Simulation summary

Within r²SCAN, FeGe (F4̄3m, No. 216) (no spin) is found to have a volume of 18.0 Å³ per atom. In experiments on FeGe (P213), the volume is 12.89 Å³/atom (diffraction).

BaMo2O7 (P21/c) (no spin) was studied in r²SCAN, where its volume equals 13.7 Å³ per atom.

Within r²SCAN+U+rVV10, Bi₂Ni₂O₅ (P2₁2₁2, No. 18) is found to have a volume of 12.8 Å³ per atom.

Ba₂Y₂S₅ (P2/m, No. 10) was studied in r²SCAN, where its volume equals 28.0 Å³ per atom.

TiNbCrMnNi (Pm, No. 6) was studied in r²SCAN, where its volume equals 13.8 Å³ per atom.

Mn4IrCu3 (P4mm) was studied in r²SCAN, where its volume equals 13.2 Å³ per atom.

Within r²SCAN, Th2TcFe (Amm2) is found to have a volume of 23.1 Å³ per atom.

Within r²SCAN+rVV10, IrWSe₅ (P3̄m1, No. 164) is found to have a volume of 20.8 Å³ per atom.